Sn2CGe (11-20) (R3m) (3.9 Å thick layer) was studied in revPBE, where its theoretical E_gap equals 0.6 eV. Within vdW-DF-cx, the (11-20) surface of BaSrO2 (R-3m) (3.8 Å film) (remark: doubtful) is found to have a theoretical E_gap of 2.6 eV. Within DFT (PBEsol), a sheet of InBiSb4Se6Te3 is found to have a theoretical E_gap of 0.6 eV. Within PBE0@PBE, a 2D sheet of SbBr3 (R-3) (2L) is found to have a theoretical E_gap of 4.3 eV. The (010) surface of β-Ga2Se3 (Cc) (5.8 Å film) was studied in HSE06@PBE, where its theoretical E_gap equals 2.3 eV. As measured, bulk Ga2Se3 (β, Cc) has a band gap of 1.96 eV (300 K, indirect, electroabsorption). Within PBE+D3, the (010) surface of orthorhombic MgGeN2 (Pna21) (16.6 Å film) is found to have a theoretical E_gap of 2.3 eV. Measurements on MgGeN2 (Pna21) find a band gap of 4.28 eV (film, optical transmittance). Within DFT (PBE), NaBiO2 (C2/c) is found to have a theoretical E_gap of 1.2 eV. Within HSE06@PBE, a 2D sheet of ordered Zn0.25Cd0.75Se (I-42m) (2L) is found to have a theoretical E_gap of 2.2 eV. Within GW (G0W0@LDA), ordered W0.5Mo0.5Se2 (P-6m2) (remark: doubtful) is found to have a theoretical E_gap of 1.3 eV. In the lab, W0.5Mo0.5Se2 (monolayer, P63/mmc) shows an optical gap of 1.57 eV (monolayer, 300 K, photoluminescence). c-BN was studied in DFT (PBEsol), where its theoretical E_gap equals 4.3 eV. Experimentally, BN (F-43m) has a band gap of 6.2 eV (cubic, indirect). Within DFT (PBE), Cu3TaSe2S2 (Cmm2) is found to have a theoretical E_gap of 1.7 eV. ordered WSe1.75S0.25 (R3m) was studied in HSE06@PBE, where its theoretical E_gap equals 1.5 eV. A 2D sheet of TiS2 (P6_3/mmc) (4L) was studied in r2SCAN meta-GGA, where its theoretical E_gap equals 0.3 eV. In experiments on TiS2 (P-3m1), the band gap is 1.0 eV (film, 1 layer, ARPES). Ti2InC (P63/mmc) was studied in DFT (PBEsol), where its theoretical E_gap equals 0.0 eV. When Ti2InC (P63/mmc) is measured, the band gap is 0 eV (a metal, no gap). Within mBJ, BaSrZrTiO6 (Pmmm) is found to have a theoretical E_gap of 3.2 eV. A 2D sheet of Pt4O4SeS3 (P3m1) (layer count 1) was studied in r2SCAN+rVV10, where its theoretical E_gap equals 1.4 eV. Within DFT (PBE), CaBe2Ge2 (P4/nmm) is found to have a theoretical E_gap of 0.0 eV. wurtzite MgTe was studied in HSE06@PBE, where its theoretical E_gap equals 3.1 eV. In the lab, it shows a band gap of 3.49 eV (β, wurtzite, direct). Within rSCAN, Ti2Ta2NbVSi12 (C2) is found to have a theoretical E_gap of 0.0 eV. PdZn (R-3m) was studied in DFT (PBEsol), where its theoretical E_gap equals 0.0 eV. Nb2O5 (Pmmn) was studied in DFT (PBEsol), where its theoretical E_gap equals 2.2 eV. In the lab, Nb2O5 (phase not stated) shows a band gap of 3.41 eV. Within RPBE, ordered Sn0.5Ge0.5O2 (100) (Cmmm) (12.9 Å thick layer) is found to have a theoretical E_gap of 0.7 eV. A 2D sheet of SnZnSe2 (R3m) (3L) was studied in PBE+D3 (remark: doubtful: the gap is so narrow that the bands may be crossed or inverted), where its theoretical E_gap equals 0.0 eV. KLaTi2O6 (100) (I-42m) (8.2 Å thick layer) was studied in DFT (PBEsol), where its theoretical E_gap equals 2.4 eV. Within PBE+D3(BJ), In9AlGa2Se12 (P31m) is found to have a theoretical E_gap of 0.5 eV. Hf5ZrN6O3 (Cm) was studied in DFT (PBEsol), where its theoretical E_gap equals 1.9 eV. A 2D sheet of WSSe (C2/m) (2L) was studied in PBE+D3(BJ), where its theoretical E_gap equals 1.3 eV. Experimentally, WSSe (P3m1) has an optical gap of 1.89 eV (film, 1 layer, 4 K, reflectance contrast and photoluminescence). Within HSE06 hybrid DFT, rutile HfO2 (P42/mnm) is found to have a theoretical E_gap of 5.6 eV. When HfO2 (monoclinic, P21/c) is measured, the band gap is 5.7 eV. Within DFT (PBEsol), CaMgCo4S8 (F-43m) is found to have a theoretical E_gap of 0.7 eV. A thin (001)-oriented layer of TiGeSi (approximately 9 Å thick, indexed in the ordered unit cell, with Pd on the outermost Ge sites) was studied in SCAN, where its theoretical E_gap equals 0.0 eV. Within HSE06@PBE, ordered CdS0.5Se0.5 (11-20) (P3m1) (8.4 Å thick layer) is found to have a theoretical E_gap of 2.6 eV. The (11-20) surface of Be2YTaSi2 (P-3m1) (7.4 Å film) was studied in DFT (PBEsol), where its theoretical E_gap equals 0.0 eV.